CaC2-type LuC2 by revPBE => a-axis lattice constant 3.602 Å, cell parameter along the c axis 6.071 Å; vs experimental value: a = 3.563, c = 5.964 Å (CaC2 type, 297 K, neutron diffraction)
rock salt SrO [Fm-3m] by PBE+D3 => formation energy -2.86 eV atom⁻¹; vs experimental value: formation enthalpy -589.1 kJ/mol (298 K)
orthorhombic Ta3N5 by r2SCAN+D4 => calculated band gap Eg 1.60 eV
LiN3 [C2/m] by PBE0 => atomic volume 11.0 A^3/atom
Ti3O5(OH)2 [C2/m] by vdW-DF3-opt2 => formation energy -2.63 eV atom⁻¹
zircon-type ScPO4 [I41/amd] by HSEsol (remark: the highest polar mode's) => long-wavelength transverse optical (TO) phonon frequency 1108 cm⁻¹
Ba3InS4Cl [I4/mcm], structure from r2SCAN with the rVV10 vdW correction by G0W0 and the Bethe-Salpeter equation, for the lowest exciton, which may be dark or indirect (remark: estimated for the indirect exciton, with the direct one at 4.35 eV) => calculated optical (excitonic) gap 4.21 eV
rutile CrO2 [P42/mnm] by PBE => a-axis lattice constant 4.445 Å, cell parameter along the c axis 2.922 Å; vs experimental value: a = 4.41, c = 2.91 Å (tetragonal)
CaCl2-type CaBr2 [Pnnm] by PBE => atomic volume 34.2 A^3/atom; vs experimental value: volume 32.74 Å³/atom (diffraction)
infinite-layer LaNiO2 by rVV10 => G_iso 62.5 GPa, tensile modulus (isotropic) 164 GPa, isotropic Poisson ratio ν 0.314, second-order elastic constant C11 283 GPa, second-order elastic constant C12 131 GPa, second-order elastic constant C13 69.1 GPa
iseite (Mn2Mo3O8) by r2SCAN+D4 => calculated Eg (direct) 1.13 eV
hexagonal FeGe by LAK => atomic volume 15.9 A^3/atom; vs experimental value: FeGe (P213): volume 12.89 Å³/atom (diffraction)
CaIrO3 [Cmcm] by PBE+D3 => G_iso 75.8 GPa, tensile modulus (isotropic) 198 GPa, isotropic Poisson ratio ν 0.305, second-order elastic constant C11 382 GPa, second-order elastic constant C12 99.0 GPa, second-order elastic constant C13 76.4 GPa
BN [F-43m] by r2SCAN+D4 (remark: without LO-TO splitting) => ω_max(Γ) 1051 cm⁻¹; vs experimental value: highest zone-centre phonon 1054 cm⁻¹
rock salt SrTe [Fm-3m] by HSE06+D3 => second-order elastic constant C33 99.8 GPa, second-order elastic constant C44 15.8 GPa, second-order elastic constant C66 15.8 GPa
IrO2 [P42/mnm] by HSE06 => μ_spin(Ir) 0.42 μB
KBO2 [R-3c] by LAK => a-axis lattice constant 12.720 Å, cell parameter along the c axis 7.159 Å; vs experimental value: a = 12.77, c = 7.35 Å
B1 SrSe by revTPSS => calculated Eg (direct) 2.89 eV; vs experimental value: smallest direct gap 4.47 eV (NaCl structure, 2 K, at X)
C14 HfAl2 [P63/mmc] by optB88-vdW => a-axis lattice constant 5.240 Å, cell parameter along the c axis 8.691 Å; vs experimental value: a = 5.25, c = 8.68 Å
InNbO4 [P2/c] by MS2 => calculated band gap Eg 3.47 eV
wurtzite GaN [P63mc] by PBE+D3 => static k value 10.5; vs experimental value: static permittivity 8.9 (300 K)
B2 ScAl [Pm-3m] by AM05 => a-axis lattice constant 3.346 Å; vs experimental value: a = 3.45 Å (CsCl type, 298 K)
alpha-GeSe [Pnma] by HSE06 => calculated Eg (direct) 1.40 eV; vs experimental value: smallest direct gap 1.15 eV (single crystal, room-temperature absorption)
O'3-NaNiO2 [C2/m] by rev-vdW-DF2 => second-order elastic constant C33 195 GPa, second-order elastic constant C44 67.6 GPa, second-order elastic constant C66 79.9 GPa